Calculated properties

Calculations on YInSc2Al2N6 in Cm (+1.5% shear deformation between [001] and [010]) with PBEsol (remark: without LO-TO splitting) yield a highest Γ-point phonon frequency of 666 cm-1.
With optB88-vdW, we obtain for La6As3PSe2 in C2 (remark: doubtful: it includes the strain energy of another functional's geometry) a formation enthalpy of -1.84 eV/atom.
Calculations on Pb2SSe in I-42d with r²SCAN+rVV10 (remark: doubtful) yield an average electron effective mass of 0.46 m_e.
Calculations on CdHfAs2 in R-3m with BEEF-vdW yield a formation enthalpy of -0.36 eV/atom.
Calculations on eta-AuSn4 in Ccce (+1.6% biaxial strain in the (010) plane, other dimensions held) with r2SCAN yield an average nearest-neighbour interatomic distance of 2.913 Å, a minimum first-shell coordination distance d_min of Sn of 2.913 Å and a longest Sn bond length in the first coordination shell of 3.106 Å.
Calculations on GaAl4Sb5 in I-4m2 with PBEsol yield a volume per atom of 29.2 A^3/atom.
With vdW-DF-cx, we obtain for Co4Ti3Ni in Im-3m a magnetic moment of 0.10 μB per atom.
Calculations on Pb2GeSn in Pmm2 with HSEsol yield a calculated bandgap energy of 0.00 eV.
Calculations on K2PtSe2 in Cmc2_1 (constrained to the K2PtS2 lattice) with r2SCAN yield an average nearest-neighbour interatomic distance of 2.731 Å and a mean Se-site bond distance (CN = 2) of 2.455 Å.
Calculations on K2Li2SeTe in P4mm with LDA yield an average electron effective mass of 0.26 m_e.
Calculations on TiPtAu in P4/nmm with PBEsol yield a formation enthalpy of -0.75 eV/atom.
Calculations on AlRhPdZn in F-43m with HSE06 yield a calculated bandgap energy of 0.00 eV.
With r2SCAN, we obtain for CsCo2P2 in I4/mmm ([001] axis strained uniaxially by -0.8%) a lowest zone-center optical phonon frequency (negative if imaginary) of 75.00 cm-1.
Calculations on Ba2IrH5 in I4mm with PBEsol yield a K0 of 39 GPa.
Calculations on Y3Pt2Zn in P4/mmm with MACE-MPA-0 (machine-learned potential) yield a modulus of rigidity (Hill average) of 33.87 GPa, a Young's modulus E in the Hill approximation of 89.31 GPa, a C11 of 132.1 GPa, a C12 of 65.88 GPa, a C13 of 61.53 GPa and a C33 of 102.7 GPa.
Experimentally, unstrained C (diamond, Fd-3m) has an electronic permittivity of 5.66 (square of optical refractive index) and a refractive index of 2.417 (average index). With LDA, we obtain for C in Fd-3m (+1.12% shear strain between [001] and [110]) a lowest zone-center optical phonon frequency (negative if imaginary) of 1308 cm-1, a mean high-frequency relative permittivity of 5.768 and a directionally averaged long-wavelength refractive index of 2.402.
With SOGGA11, we obtain for ScTi3Ag4 in I4mm a volume per atom of 18.6 A^3/atom.
Calculations on VSn2S3Se3 in R3 (+2.4% biaxial strain parallel to (0001)) with rVV10 yield a lowest zone-center optical phonon frequency (negative if imaginary) of 51.39 cm-1.
With HSE06, we obtain for Li3Ta2NbO9 in Cmmm a formation enthalpy of -2.60 eV/atom.
Experimentally, NaLiTe (Pnma) has a volume of 25.07 Å³/atom (diffraction). Calculations on NaLiTe in P4/nmm with PBEsol yield a volume per atom of 24.4 A^3/atom.
With HSE06, we obtain for LuCu4In in F-43m (+2.4% biaxial strain parallel to (001)) an electronic density of states near the Fermi level (within about 0.2 eV) of 0.095 states/eV per atom, a strain energy of 9.176 meV atom⁻¹ and a mean in-plane normal stress in the tension-positive convention of 3.888 GPa.
With HSE06+D3, we obtain for Cu2TeBr6 in R-3 ([1-100] axis strained uniaxially by -2.4%) an average nearest-neighbour interatomic distance of 2.409 Å, a minimum first-shell coordination distance d_min of Te of 2.716 Å and a longest Te bond length in the first coordination shell of 2.728 Å.
Calculations on CoPdPt2Ni4Ge2Si2 in I4mm with HSE06 yield a K0 of 211 GPa.
Calculations on WPtNi2 in I-4m2 with PBEsol yield a formation enthalpy of -0.22 eV/atom.